Computed values

compound & space group & functional & remark & result & observed \\
\hline
S-MgCuAl2 & - & GGA-PBEsol & - & energy of formation -0.18 eV per atom & formation enthalpy -63.3 kJ/mol \\
Ba in 8 nm of Ga18In18N36 & - & VASP (HSE06 on PBE+U geometries) & - & level above the valence edge 1.116 eV; barrier to electron capture 0.000740 eV; log10 of the SRH lifetime -9.87 s; log10 of the internal quantum efficiency at 10 A/cm² -1.96 % & - \\
rhombohedral Ba11Te3Se6F4 & R-3m & a fit to the RPA's screening (on r²SCAN's bands) & - & inverse range of the screening 1.18 Å⁻¹ & - \\
RhGe & Pnma & r²SCAN & - & density 9.65 g/cm³; energy above competing phases -58 meV/atom; cohesive energy 5.22 eV/atom; states at Fermi level 0.46 per eV per atom & density 9.7 g/cm³ (calculated from X-ray cell) \\
Li2PtCl6 & P-31m & r²SCAN+rVV10 & - & density 3.65 g/cm³; cohesive energy 3.28 eV/atom & - \\
monoclinic Rh3Te8 & P2/m & GGA-PBEsol & - & net moment 0.00 μB per atom & - \\
orthorhombic MoGaAl4 & C222_1 & a learned potential, on a structure that the potential relaxed and DFT didn't & - & volume by a learned potential, on a structure that it relaxed and DFT didn't 15.22 Å³ per atom; formation energy by a learned potential, on a structure that it relaxed and DFT didn't -0.228 eV per atom; energy above rivals by a learned potential, on a structure that it relaxed and DFT didn't 7 meV per atom & - \\
cubic Mg3ZnTe4 & P-43m & BEEF-vdW & - & volume 35.9 Å³ per atom & - \\
Ac2RuGa & Pmmn & r²SCAN+rVV10 & - & energy of formation -0.38 eV per atom & - \\
orthorhombic SrCaSi & Pnma & r²SCAN & - & theoretical band gap 0.69 eV & - \\
Sr3AlO4F & I4/mcm & an estimate of Eu²⁺'s light (r²SCAN+U ΔSCF and a learned potential's force constants) & - & estimated Stokes shift of Eu²⁺ 0.16 eV; estimated width of Eu²⁺'s emission band at 300 K 165 meV & - \\
Lu2BeO4 & Pnma & r²SCAN & - & theoretical least direct gap 4.16 eV & - \\
L12 Pt3Pb & - & r²SCAN & - & energy of formation -0.12 eV per atom & - \\
GaN: GaN with 1 O and 3 H added, and 1 Ga and 1 N removed, in charge state +1, structure 4f100c & - & r²SCAN & - & energy from the start -0.87 eV & - \\
perovskite CaSnO3 & - & PET-MAD corrected by r²SCAN, by classical dynamics & - & activation energy of O's diffusion with 2% of its sites empty, in dynamics under a potential corrected by DFT 0.73 eV; log10 of O's tracer diffusion coefficient (or its upper limit) at 1200 K with 2% of its sites empty, in dynamics under a potential corrected by DFT -7.00 cm²/s; log ionic conductivity of O (or its upper limit) at 1200 K with 2% of its sites empty -1.43 log₁₀ of S/cm & - \\
rhombohedral LiBiO3 & R-3 & r²SCAN+rVV10 & - & density 7.19 g/cm³; energy above competing phases 52 meV/atom; cohesive energy 3.89 eV/atom & - \\
monoclinic CsPdTe & C2/m & r²SCAN+rVV10 & - & volume 35.0 Å³ per atom & - \\
As in Ge(001) at −4% strain under Cl at Δμ = −0.2 eV & - & VASP (PBE) & - & clearing potential -0.655 eV; mean surface stress 0.311 N/m; distance to a phase boundary 0.36 eV; segregation energy -0.951 eV & - \\
lithium-doped SnS with a dopant concentration of 10^18.5 cm⁻³, annealed at 250 °C after growth at 300 °C, an anion share of 1 and a hydrogen partial pressure of 10^−2 bar & - & our DFT code (r²SCAN) & hydrogen from H2 or its compound with the anion, whichever gives it the lower chemical potential; an upper limit & log10 of the compensating charge per cm³ 12 & - \\
monoclinic Na2(NO3)I & P2/c & r²SCAN & - & volume 18.6 Å³ per atom & - \\
orthorhombic TiVSi3Sb & Cmcm & a learned potential, on a structure that the potential relaxed and DFT didn't & - & volume by a learned potential, on a structure that it relaxed and DFT didn't 15.19 Å³ per atom; formation energy by a learned potential, on a structure that it relaxed and DFT didn't -0.401 eV per atom; energy above rivals by a learned potential, on a structure that it relaxed and DFT didn't 55 meV per atom & - \\
orthorhombic Ra2BaTiO5 & Fmmm & r²SCAN & - & volume 18.6 Å³ per atom & - \\
orthorhombic Ba2SnP2 & Pnma & HSE & - & theoretical band gap 1.05 eV & - \\
CuGaCl4 & P-42c & DD-r²SCANH with spin-orbit coupling & - & excess of the least direct gap over the band gap by DD-r2SCANH 0.04 eV & - \\
orthorhombic Zn3WN4 & Pmn2_1 & HSE & - & theoretical band gap 3.85 eV & band gap 4.0 eV (powder, diffuse reflectance) \\
NV⁻ colour centre with one back-position Si atom in diamond strained by (−0.5, −0.5, −0.5)% & - & VASP (PBE) & - & zero-field splitting D 2754 MHz; rhombic splitting E 82.4 MHz; dipolar coupling b of ¹³C at C1 24.0 MHz & - \\
tetragonal RaBaCu4O4 & I-4m2 & HSE & - & theoretical least direct gap 2.57 eV & - \\
monoclinic NaMgScBr6 & C2 & r²SCAN+rVV10 & - & volume 28.2 Å³ per atom & - \\
monoclinic SrV2O6 & C2/m & HSE & - & theoretical least direct gap 4.58 eV & - \\
orthorhombic MoO3 & Ama2 & r²SCAN+rVV10 & - & density 4.83 g/cm³; energy above competing phases 30 meV/atom; cohesive energy 5.70 eV/atom & MoO3 (Pnma): density 4.7 g/cm³ (298 K); MoO3 (rhombic, Pnma): cohesive energy 5.5367 eV per atom (0 K) \\
tetragonal ThOSe (001) surface & P4/nmm & r²SCAN+rVV10 & - & ionisation energy by the slab's functional 6.20 eV; electron affinity by the slab's functional 5.03 eV & - \\
orthorhombic Dy3Cu4Ge4 (001) surface & Immm & r²SCAN & - & surface energy 1.60 J/m² & - \\